DFT results

Crystal	Space group	Case	Functional	Result	lab value
Cu₈Mg₁₆In₇TaSe₃₂	P1	-	r²SCAN+rVV10	formation energy per atom -0.93 eV atom⁻¹	-
ordered Ga₁.₉₃₇₅Al₀.₀₆₂₅O₃	R3	-	B3LYP	cell volume per atom 9.8 Å³/atom	-
FeSc₃O₆	R3̄	-	r2SCAN meta-GGA	cell volume per atom 11.5 Å³/atom	-
Ca2Pd2Ga	C2/c	-	r2SCAN meta-GGA	shear modulus 30 GPa; E-modulus 78 GPa	-
Na2ZnCl4	Pnma	-	G₀W₀@r²SCAN (with r²SCAN's spin-orbit coupling added)	minimum vertical band gap from one-shot GW with spin-orbit coupling 7.97 eV; calculated G0W0+SOC direct–fundamental gap difference 0.00 eV	-
Cd₃BeSe₄	I4̄2m	-	r²SCAN+rVV10	cell volume per atom 25.0 Å³/atom	-
ScNbNi₂Sn₂	I4̄2d	-	r²SCAN+rVV10	shear modulus 80 GPa; E-modulus 201 GPa	-
Ga2Al2GeO8	C2/m	-	HSE06 hybrid DFT	calculated band gap 4.97 eV	-
CsV₄S₈	C2	-	r2SCAN meta-GGA	formation energy per atom -1.18 eV atom⁻¹	-
NaTlO₂	R3̄m	-	r²SCAN+rVV10	net magnetic moment μ 0.00 μ_B/atom	-
BiZn₈Sc₁₅O₃₂	R3̄m	-	HSE06 hybrid DFT	net magnetic moment μ 0.00 μ_B/atom	-
ordered CuIn₀.₅Al₀.₅SeS	C2	-	r2SCAN meta-GGA	mass per unit volume 4.79 g/cc; E_compound − E_competing phases 46 meV/atom; cohesive energy 3.81 eV atom⁻¹	-
YAgSn	P-62m	(11-21) surface	r2SCAN meta-GGA	Ead of H using r²SCAN -0.83 eV; Ead of Cl using r²SCAN -2.90 eV; hydrogen adsorption energy minus chlorine adsorption energy with the r2SCAN meta-GGA functional 2.07 eV	-
Li5GeAs3	C2/m	no spin	r2SCAN meta-GGA	cell volume per atom 18.4 Å³/atom	-
Mo₂(PO₄)₃	P1	(110) surface	r²SCAN+U	surface energy 0.87 J m-2	-
RbLiCeO3	Cmcm	-	HSE06 hybrid DFT	calculated band gap 4.25 eV	-
Mg₂V₃O₉	Cc	-	r²SCAN+U	shear modulus 34 GPa; E-modulus 88 GPa	-
CaAs₂O₆	P3̄1m	-	r²SCAN+rVV10	formation energy per atom -2.00 eV atom⁻¹	-
LiNi₂Cu₃	Pmma	-	r²SCAN+rVV10	incompressibility 132 GPa	-
KSn2Br5	I4/mcm	-	r²SCAN+rVV10	formation energy per atom -1.14 eV atom⁻¹	-
ScTi₂PtN	I4/mcm	-	r2SCAN meta-GGA	calculated band gap 0.00 eV	-
Mg₄Hg₃In	Pmmm	-	r2SCAN meta-GGA	formation energy per atom -0.20 eV atom⁻¹	-
Ga₁₅OsSe₄₀	P1	-	r²SCAN+rVV10	calculated band gap 0.74 eV	-
InGaAsP	R3m	-	the study of doping limits (r²SCAN, against HSE06's band edges)	p-type doping limit relative to the valence band maximum -0.57 eV; n-type Fermi-level limit below EC -0.73 eV; minimum of the electron and hole doping limits -0.73 eV	-
Rh₃Pd	P4/mmm	-	r2SCAN meta-GGA	formation energy per atom 0.05 eV atom⁻¹	-
Zr3Pt3Sb4	I-43d	-	HSEsol	calculated band gap 1.12 eV	-
Nb3Be2B2	Immm	-	DFT (PBEsol)	formation energy per atom -0.58 eV atom⁻¹	-
Na₂SnTeO₆	P2₁/c	(111̄) surface	r2SCAN meta-GGA	surface energy 1.33 J m-2	-
ZnGa₉As₉S	R3m	-	HSE06 hybrid DFT	calculated band gap 1.23 eV	-
Hf₂Si	I4/mcm	-	r²SCAN+rVV10	cell volume per atom 18.4 Å³/atom	-
Sb2AsSe2	C2/m	-	r2SCAN meta-GGA	incompressibility 25 GPa	-
2H-NbTe₂	-	-	r²SCAN+rVV10	cell volume per atom 27.4 Å³/atom	NbTe2 (C2/m): volume 26.20 Å³/atom (diffraction)